Crystal; Symmetry; System; expt.; Functional; Remark; Result
CoIrGeSi; Pmm2; -; -; WC; -; calculated band gap 0.0 eV
MgCu2-type ZrW₂; -; biaxial ε_∥ = -2.4%, (001) plane; -; LDA; -; DOS near E_F (about ±0.2 eV) 0.481 states/eV per atom
Rh₃Ag₃Sb₂; P4mm, tetragonal; -; -; PBE; -; calculated band gap 0.0 eV
rutile RuO₂; -; biaxial ε_∥ = -1.2%, (001) plane; unstrained RuO2 (P42/mnm): volume 10.46 Å³/atom (diffraction); GFN1-xTB (tight binding); -; average volume per atom 10 Å3/atom
ordered Ga₀.₂₅In₀.₂₅Al₀.₅N; P4/mmm, tetragonal; under 4 GPa; -; GLLB-SC; -; calculated smallest valence-to-conduction band gap at the same k-point 3.498 eV
LaNiSnH₂; P6₃/mmc, hexagonal; uniaxial strain ∥ [0001]: -3%; -; LDA; -; DOS near E_F (about ±0.2 eV) 0.351 states/eV per atom
ZnS; R3m, rhombohedral; under 12 GPa; ZnS (15-layer polytype, R3m) at ambient pressure: volume 19.85 Å³/atom (diffraction); PET-MAD-S 1.6 (machine-learned potential); -; average volume per atom 17 Å3/atom
Mo₂Ti₂CN₃; Pmm2, orthorhombic; -; -; rSCAN; doubtful: it includes the strain energy of another functional's geometry; formation energy per atom -1.0 eV per atom
Ru₃Co; P6̄m2, hexagonal; biaxial ε_∥ = +1%, (0001) plane; -; PBEsol; -; "lattice parameter along the a axis 2.686 Å; lattice constant c 8.230 Å; D_calc 11.69 g/cc; average nearest-neighbor distance ⟨d_NN⟩ 2.559 Å; minimum distance from Co to its nearest neighbors 2.541 Å; longest Co bond length in the first coordination shell 2.686 Å"
SiSn; Fmmm; -2.4% biaxial strain in the (010) plane; -; GFN1-xTB (tight binding); doubtful: it relaxed to a cell whose proportions differ from the given one's by over 8%; lowest zone-center optical phonon frequency (negative if imaginary) -41.19 cm^-1
MgTiO₃; P4mm, tetragonal; -; MgTiO3 (R-3): volume 10.26 Å³/atom (diffraction); PBE+D3(BJ); -; average volume per atom 12 Å3/atom
Ba₃SnTa₂O₉; P6₃/mmc, hexagonal; -; -; PBEsol; -; average volume per atom 16 Å3/atom
AuAg9In2; P4/mmm; +2.4% biaxial strain in the (100) plane; -; PBEsol; -; average volume per atom 18 Å3/atom
GaSb; Immm, orthorhombic; -; -; PW91; doubtful: it includes the strain energy of another functional's geometry; ΔE relative to the WZ phase 193.1 meV atom⁻¹
In₂AlN₃; C2/m, monoclinic; -; -; r²SCAN; -; average volume per atom 11 Å3/atom
Si₃C; R3m, rhombohedral; uniaxial strain ∥ [0001]: -2%; -; GFN1-xTB (tight binding); doubtful: it relaxed to a cell whose proportions differ from the given one's by over 8%; lowest zone-center optical phonon frequency (negative if imaginary) 126.2 cm^-1
CoFe; Amm2, orthorhombic; biaxial ε_∥ = +2.4%, (100) plane; unstrained CoFe (phase not stated): density 8.3 g/cm³ (Permendur, nominal 50% Co); PBEsol; -; "lattice parameter along the a axis 3.888 Å; lattice parameter b 2.852 Å; lattice constant c 12.13 Å; D_calc 8.502 g/cc; average nearest-neighbor distance ⟨d_NN⟩ 2.411 Å; minimum distance from Co to its nearest neighbors 2.411 Å"
ordered NbW₀.₅Mo₀.₅; Pmm2, orthorhombic; -; -; PBE; -; "lattice parameter along the a axis 3.228 Å; lattice parameter b 4.566 Å; lattice constant c 9.168 Å; D_calc 11.44 g/cc; average nearest-neighbor distance ⟨d_NN⟩ 2.775 Å; minimum distance from W to its nearest neighbors 2.786 Å"
Au₂NiSn; Fm3̄m, cubic; -; -; PBEsol; -; formation energy per atom 0.0 eV per atom
MgCo₂Sn₂S₂; C2/m, monoclinic; -; -; PBE; -; "lattice parameter along the a axis 9.417 Å; lattice parameter b 5.676 Å; lattice constant c 5.604 Å; D_calc 5.948 g/cc; average nearest-neighbor distance ⟨d_NN⟩ 2.410 Å; ∠(a, c) of the conventional cell 124.2 deg"
TiS₂; P3̄m1, trigonal; +3% biaxial (0001) strain at constant perpendicular cell length; -; PBE+D3(BJ); -; "average nearest-neighbor distance ⟨d_NN⟩ 2.433 Å; minimum distance from S to its nearest neighbors 2.433 Å; longest S bond length in the first coordination shell 2.433 Å"
Ca₂F₃Cl; R3m, rhombohedral; under 4 GPa; -; PBE; -; change in cell volume -6.975 %
CdCuSn₂O₆; R3, rhombohedral; -; -; HSE06; -; maximum local spin moment 0.684 μ_B
ordered Ta₀.₅Nb₀.₅C; P6̄, hexagonal; -; -; PET-OMat-S (machine-learned potential); -; average volume per atom 12 Å3/atom
ordered W₀.₅Mo₀.₅SSe; P3m1, trigonal; biaxial ε_∥ = +1%, (0001) plane; W0.5Mo0.5SSe (alloy, P63/mmc): optical gap 1.74 eV (nanostructure, UV-Vis absorbance); HSE06@PBE; -; calculated smallest valence-to-conduction band gap at the same k-point 1.992 eV
BaPbZr₂O₆; Pmm2, orthorhombic; biaxial ε_∥ = +1.5%, (100) plane; -; r²SCAN; doubtful; hole effective mass (harmonic mean over directions) 1.596 mₑ
VS₂; P6₃/mmc, hexagonal; -; -; PBE+D3(BJ); -; average volume per atom 16 Å3/atom
Mg₂LaPt₉; R3̄m, rhombohedral; -; -; PET-OMat-S (machine-learned potential); -; "isotropic shear modulus μ (Hill approximation) 30.22 GPa; modulus of elasticity (Hill average) 85.31 GPa; c11 242.1 GPa; c12 127.2 GPa; c13 106.5 GPa; c33 284.6 GPa"
Ga₂Al₂SnO₈; C2/m, monoclinic; biaxial ε_∥ = +2%, (100) plane; -; PBEsol; doubtful; hole effective mass (harmonic mean over directions) 2.927 mₑ
GaS; R3̄m, rhombohedral; -; -; PBE+D4; -; relative energy vs. the P63/mmc polymorph 4.90 meV atom⁻¹
AuAlTeSe; P4/nmm; -1% biaxial strain in the (001) plane; -; LDA; -; DOS near E_F (about ±0.2 eV) 0.231 states/eV per atom
AuBr; I4₁/amd, tetragonal; under 6 GPa; -; r²SCAN; -; hole effective mass (harmonic mean over directions) 0.299 mₑ